Calculated properties

With GGA-PBEsol, we obtain for trigonal Al2 P1 Sb1 in P3m1 a formation energy of -0.25 eV per atom.
Calculations on CuZnS4 in P21/c with GGA-PBEsol yield a formation energy of -0.31 eV per atom.
Calculations on a two-dimensional (2D) nanosheet of monoclinic Hf1 Se4 Sn1 in P2/m (1L) with PBE+D3(BJ) yield a formation energy of -0.70 eV per atom.
Calculations on monoclinic Cd1 Hg1 Se8 Zn6 in Cm with GGA-PBEsol (remark: doubtful: it includes the strain energy of another functional's geometry) yield a formation energy of -0.56 eV per atom.
With GGA-PBEsol, we obtain for B27 titanium monosilicide a formation energy of -0.85 eV per atom. Experimentally, TiSi (Pnma) has a formation enthalpy of -164.6 kJ/mol (298 K).
Calculations on monoclinic Hf1 Nb1 Te6 Zr1 in Cm with r2SCAN+rVV10 yield a formation energy of -0.82 eV per atom.
Calculations on WSSe in Cm with MACE-MPA-0+D3(BJ) (machine-learned potential) yield a formation energy of -0.76 eV per atom.
With GGA-PBE, we obtain for PdNiGeSi in Pmn21 a formation energy of -0.40 eV per atom.
With GGA-PBEsol, we obtain for ZrP2S6 in P42/m (remark: doubtful: it includes the strain energy of another functional's geometry) a formation energy of -0.82 eV per atom.
With GGA-PBE, we obtain for monoclinic Al1 As3 Ga1 In3 N2 in Cm a formation energy of -0.14 eV per atom.
With PET-OMAD-S (machine-learned potential), we obtain for monoclinic Lu1 S6 V1 in Pm (remark: doubtful: it includes the strain energy of another functional's geometry) a formation energy of -0.85 eV per atom.
Calculations on triclinic Al1 As3 In5 N2 Sb1 in P1 with GGA-PBE yield a formation energy of -0.04 eV per atom.
With PET-MAD-S 1.6 (machine-learned potential), we obtain for Cd2Al4Se5S3 in Cm a formation energy of -1.01 eV per atom.
Calculations on orthorhombic Co5 Fe1 Ni1 Pt1 in Immm with PET-OMat-S (machine-learned potential) yield a formation energy of -0.03 eV per atom.
Calculations on Ga2AsN in Cm with PET-MAD-S 1.6 (machine-learned potential) yield a formation energy of -0.33 eV per atom.
With PET-OMAD-S (machine-learned potential), we obtain for a sheet of 1T-TiSe2 in P-3m1 (1 layer) (remark: doubtful: it includes the strain energy of another functional's geometry) a formation energy of -1.12 eV per atom.
With PBE+D4, we obtain for CsCl-type LaZn in Pm-3m (remark: doubtful: it includes the strain energy of another functional's geometry) a formation energy of -0.30 eV per atom. When it is measured, the formation enthalpy is -59.99 kJ/mol (powder, 298 K, solution calorimetry in liquid tin).
Calculations on monoclinic In1 N12 Sc2 Y9 in C2/m with GGA-PBE yield a formation energy of -1.57 eV per atom.
Calculations on orthorhombic Hg2 Te3 Zn1 in Imm2 with GGA-PBE yield a formation energy of -0.24 eV per atom.
With SevenNet-0 (machine-learned potential), we obtain for orthorhombic Cl1 H2 Li1 O1 in Cmcm a formation energy of -1.42 eV per atom. Experimentally, it has a formation enthalpy of -712.5 kJ/mol (powder, 298.15 K, National Bureau of Standards evaluation of thermochemical measurements).
With DFT-LDA, we obtain for monoclinic Ge1 O8 Pb2 Si1 in C2/m a formation energy of -1.71 eV per atom.
With SevenNet-l3i5 (machine-learned potential), we obtain for cubic Ga1 In3 Sb4 in P-43m a formation energy of -0.12 eV per atom.
Calculations on monoclinic C1 Si6 Sn1 in Pm with DFT-LDA yield a formation energy of 0.18 eV per atom.
Calculations on a two-dimensional (2D) nanosheet of monoclinic Hf1 Pt1 S2 Se2 in Pm (1L) with r2SCAN+D3(BJ) yield a formation energy of -0.94 eV per atom.
With r²SCAN, we obtain for monoclinic Au2 Ba1 O4 Pb1 in C2/m (remark: doubtful: it includes the strain energy of another functional's geometry) a formation energy of -1.15 eV per atom.
Calculations on triclinic Al6 Ga4 In1 N12 Sc1 in P1 with DFT-LDA (remark: doubtful: it includes the strain energy of another functional's geometry) yield a formation energy of -1.31 eV per atom.
With SevenNet-0 (machine-learned potential), we obtain for orthorhombic Mo1 Te4 W1 in Pmma (remark: doubtful: it includes the strain energy of another functional's geometry) a formation energy of -0.26 eV per atom.
Calculations on cubic Al3 Ga1 N4 in Pm-3m with r²SCAN yield a formation energy of -1.09 eV per atom.
Calculations on hexagonal Ag3 As1 Ca3 Sb2 in P-62m with r²SCAN (remark: doubtful: it includes the strain energy of another functional's geometry) yield a formation energy of -0.80 eV per atom.
With PET-OMAD-S (machine-learned potential), we obtain for hexagonal Mo1 N2 Ta1 in P6_3/mmc a formation energy of -0.97 eV per atom.
Calculations on tetragonal gallium bismuthide in P4/nmm with GGA-PBE (remark: doubtful: it includes the strain energy of another functional's geometry) yield a formation energy of 0.06 eV per atom.
Calculations on gamma-yttrium pyrosilicate with GGA-PBE (remark: doubtful: it includes the strain energy of another functional's geometry) yield a formation energy of -3.25 eV per atom.